Calculated properties

HSEsol gives the Al-W-Mo compound Al₃W₃Mo₂ [Cmm2, No. 35] a cell volume per atom of 15.2 Å³ per atom.
PBEsol predicts that Ni2PdCuSn4 [P-3m1] has a cell volume per atom of 17.8 Å³ per atom.
r2SCAN predicts that the Ag-In compound Ag₇In [Fm3̄m, No. 225] has a cell volume per atom of 17.8 Å³ per atom.
r2SCAN+SOC predicts that the Ti-Pt-Li compound TiPt₃Li₂ [Cmmm, No. 65] has a cell volume per atom of 13.8 Å³ per atom.
LDA gives ordered Sc₀.₁₂₅In₀.₇₅Ga₀.₁₂₅N [P3m1, No. 156] a cell volume per atom of 14.3 Å³ per atom.
MACE-MPA-0 (machine-learned potential) gives the titanium ruthenium platinum silicide Ti₃RuPt₂Si₃ [P3m1, No. 156] a cell volume per atom of 17.1 Å³ per atom.
r2SCAN gives La₄BiSe₂S [Fmmm, No. 69] a cell volume per atom of 29.9 Å³ per atom.
rev-vdW-DF2 gives TaW3Se8 [P-6m2] (-1.6% biaxial strain in the (0001) plane) a cell volume per atom of 20.4 Å³ per atom.
PBEsol gives the Ba-Mg-Ag-Al compound BaMgAg₂Al [I4̄m2, No. 119] (-1% uniaxial deformation along [110]) a cell volume per atom of 24.1 Å³ per atom.
r2SCAN+D3(BJ)-ATM gives C12H10Cl2HgN2O4 [P-1] (at 0.5 GPa) a cell volume per atom of 10.8 Å³ per atom. In the lab, C12H10Cl2HgN2O4 (P-1) at ambient pressure shows a volume of 11.63 Å³/atom (298 K, diffraction).
r2SCAN predicts that ordered Ga₁.₅Al₀.₅NSb [Pm, No. 6] has a cell volume per atom of 19.0 Å³ per atom.
r2SCAN predicts that K3TeO4F [P-43m] has a cell volume per atom of 20.2 Å³ per atom.
MACE-MPA-0 (machine-learned potential) gives the Fe-Pt-Au-Cu compound FePtAuCu [I4̄m2, No. 119] a cell volume per atom of 14.5 Å³ per atom.
MS-B86bl predicts that cubic perovskite BaNbO3 [Pm-3m] has a cell volume per atom of 13.9 Å³ per atom. When it is measured, the volume is 13.18 Å³/atom (diffraction).
MS-PBEl predicts that CaAuBi [P63mc] (+3% biaxial strain in the (0001) plane) has a cell volume per atom of 27.3 Å³ per atom. Experiment gives unstrained CaAuBi (F-43m) a volume of 26.80 Å³/atom (diffraction).
vdW-DF2 gives the niobium carbide Nb₂C [P3̄m1, No. 164] ((112̄0) biaxial strain, ε = +1%) a cell volume per atom of 15.1 Å³ per atom.
PBEsol gives MoCo4Al5 [P4/mmm] a cell volume per atom of 12.0 Å³ per atom.
rVV10 predicts that GeCl₃F₃Si [C2/m, No. 12] has a cell volume per atom of 22.8 Å³ per atom.
HSE06 gives InPd6Te [P4/mmm] (+2% uniaxial strain along [110]) a cell volume per atom of 16.3 Å³ per atom.
PBEsol predicts that the Ca-Y compound Ca₃Y [P4/nmm, No. 129] has a cell volume per atom of 37.7 Å³ per atom.
PBEsol predicts that Fe3Pd3Pt2Ni2 [Pm] has a cell volume per atom of 13.1 Å³ per atom.
PBEsol predicts that MgZnGeSiAs4 [I-4] has a cell volume per atom of 23.0 Å³ per atom.
MACE-MPA-0 (machine-learned potential) predicts that CaCoS₂O₈ [C2/m, No. 12] (+0.5% uniaxial deformation along [100]) has a cell volume per atom of 13.0 Å³ per atom.
PBEsol predicts that Ce2AgAuSi2 [P3m1] (-4.5% uniaxial strain along [1-100]) has a cell volume per atom of 21.0 Å³ per atom.
optB86b-vdW gives Mn2PbAl [P4/mmm] a cell volume per atom of 16.8 Å³ per atom.
SevenNet-0 (machine-learned potential) gives CaTl₂Se₂O₈ [R3̄m, No. 166] a cell volume per atom of 17.9 Å³ per atom.
PET-OMat-S (machine-learned potential) predicts that the tungsten manganese gallium boride WMn₂GaB₄ [Pmmm, No. 47] has a cell volume per atom of 9.3 Å³ per atom.
r2SCAN gives the Sc-Au-Ga compound ScAuGa [P6̄m2, No. 187] a cell volume per atom of 18.3 Å³ per atom.
MACE-MPA-0 (machine-learned potential) gives the hafnium nickel aluminum arsenide Hf₂Ni₂AlAs [I4̄2d, No. 122] (+1% uniaxial deformation along [001]) a cell volume per atom of 17.0 Å³ per atom.
HSE06 gives H₄Hg₂N₂BrCl [Pmm2, No. 25] ((001) biaxial strain, ε = +2.4%) a cell volume per atom of 16.8 Å³ per atom.
PBEsol predicts that the niobium chromium iron boride Nb₄CrFeB₄ [P4/m, No. 83] has a cell volume per atom of 11.1 Å³ per atom.
rVV10 gives NbMo₃S₇Se [P3m1, No. 156] a cell volume per atom of 19.2 Å³ per atom.